Simulation summary

- orthorhombic Ca$_{10}$Ge$_{16}$B$_{6}$O$_{51}$ [Pba2, #32]: PBE mean atomic volume 12 Å³ per atom
- LiInS2 [Pna21]: r2SCAN mean atomic volume 23 Å³ per atom [measured: volume = 22.43 Å³/atom (diffraction)]
- orthorhombic CuGeO$_{3}$: r2SCANh theoretical bandgap 3.4 eV [measured: band gap = 3.5 eV (orthorhombic chain germanate, optical absorption)]
- PtS [P42/mmc]: HSE06 theoretical direct band gap 1.82 eV [measured: band gap = 0.64 eV (tetragonal, B17, polycrystal, thermal gap, p-type)]
- Al$_{2}$CuO$_{4}$ spinel: revPBE+D3 magnetic moment 0.1 Bohr magnetons per atom
- cubic SnVFe$_{2}$ [Fm-3m, #225]: r2SCAN lattice parameter a 6.038 angstrom [measured: a = 5.959 Å (diffraction)]
- BGO (Bi$_{4}$Ge$_{3}$O$_{12}$): r2SCAN static k value 15 [measured: static permittivity = 16 (eulytine, single crystal)]
- orthorhombic In$_{2}$Ba$_{2}$Se$_{5}$ [Pbca, #61]: r2SCAN0 mean atomic volume 31 Å³ per atom [measured: volume = 30.57 Å³/atom (diffraction)]